{"compound": "USbSe", "space_group": "P4/nmm", "experiment": "saturation moment per atom 0.56 μB (5 K, spontaneous moment from easy-axis magnetisation)", "method": "r2SCAN", "remark": "the magnetic order is undecided", "net spin moment [Bohr magnetons per atom]": 0.94}
{"compound": "Fe4Pt3Au", "space_group": "No. 139", "method": "r2SCAN", "net spin moment [Bohr magnetons per atom]": 1.75}
{"compound": "BiGeTe2I", "space_group": "No. 160", "method": "r²SCAN+D4", "net spin moment [Bohr magnetons per atom]": 0.00}
{"compound": "Ac2MgHfSe6", "space_group": "No. 14", "method": "r²SCAN+rVV10", "net spin moment [Bohr magnetons per atom]": 0.00}
{"compound": "Na2CdO2", "space_group": "I4/mmm", "method": "r2SCAN", "net spin moment [Bohr magnetons per atom]": 0.00}
{"compound": "Cd4BeS5", "space_group": "I-4", "method": "r2SCAN", "net spin moment [Bohr magnetons per atom]": 0.00}
{"compound": "Pd3Ge2", "space_group": "No. 62", "method": "r2SCAN", "net spin moment [Bohr magnetons per atom]": 0.00}
{"compound": "Rb7InTe4", "space_group": "R-3m", "method": "r²SCAN+rVV10", "net spin moment [Bohr magnetons per atom]": 0.00}
{"compound": "Pa4Tc7Ge6", "space_group": "No. 229", "method": "PBEsol", "net spin moment [Bohr magnetons per atom]": 0.00}
{"compound": "In8Ga3AlAs12", "space_group": "No. 82", "method": "HSE06", "net spin moment [Bohr magnetons per atom]": 0.00}
{"compound": "Na3CaTi4Si8O24", "space_group": "No. 3", "method": "r2SCAN", "net spin moment [Bohr magnetons per atom]": 0.00}
{"compound": "NiTi11O24", "space_group": "Cmmm", "method": "r²SCAN+U", "net spin moment [Bohr magnetons per atom]": 0.00}